Simulation summary

| compound | symmetry | system | method | remark | result | measured |
|---|---|---|---|---|---|---|
| ordered CrHf0.5Zr0.5N2 | R3m | W incorporated on the Cr sublattice (site 1 of 2), 1 of 8 replaced | HSE06 | - | net magnetic moment of the simulation cell (spin only) 16.11 Bohr magnetons; maximum atom-resolved spin moment 2.501 Bohr magnetons | - |
| rock-salt lead sulfide | - | Ir incorporated on the Pb sublattice, dopant: Ir, 6.25% | B3PW91 | doubtful | net magnetic moment of the simulation cell (spin only) 0.477 Bohr magnetons; maximum atom-resolved spin moment 0.167 Bohr magnetons | - |
| Li4OsH6 (lithium osmium hydride) | R-3c | Ir incorporated on the Os sublattice, 1 of 4 replaced | r2SCAN+SOC | doubtful | net magnetic moment of the simulation cell (spin only) 0.382 Bohr magnetons; maximum atom-resolved spin moment 0.087 Bohr magnetons; maximum absolute local orbital moment 0.001 Bohr magnetons | - |
| Mg3BN3 | P4/mmm | Pt substituting for B, 1 in 8 | SCAN0 | doubtful: the moment doesn't fit the electron count, so bands are partly filled on this k-mesh | net magnetic moment of the simulation cell (spin only) 1.5 Bohr magnetons; maximum atom-resolved spin moment 0.724 Bohr magnetons | - |
| BeZn4Te5 | R3m | Bi substituting for Zn (site 3 of 4), 1 in 16 | PBEsol+D3(BJ) | doubtful: the moment doesn't fit the electron count, so bands are partly filled on this k-mesh | net magnetic moment of the simulation cell (spin only) 0.633 Bohr magnetons; maximum atom-resolved spin moment 0.131 Bohr magnetons | - |
| D019 Fe3Ge | - | - | HSE06 | - | net magnetic moment of the simulation cell (spin only) 48.42 Bohr magnetons; maximum atom-resolved spin moment 2.854 Bohr magnetons | ordered moment 2 μB (hexagonal kagome, Mn3Sn type, for Fe) |
| CdAl2SnO6 | R3 | Tl substituting for Cd, 1 in 7 | PBEsol | doubtful: the moment doesn't fit the electron count, so bands are partly filled on this k-mesh | net magnetic moment of the simulation cell (spin only) 0.750 Bohr magnetons; maximum atom-resolved spin moment 0.156 Bohr magnetons | - |
| Ni5Si | Cmmm | neutral Ni vacancy (site 3 of 3), 36-atom cell | r2SCAN | doubtful | net magnetic moment of the simulation cell (spin only) 10.38 Bohr magnetons | - |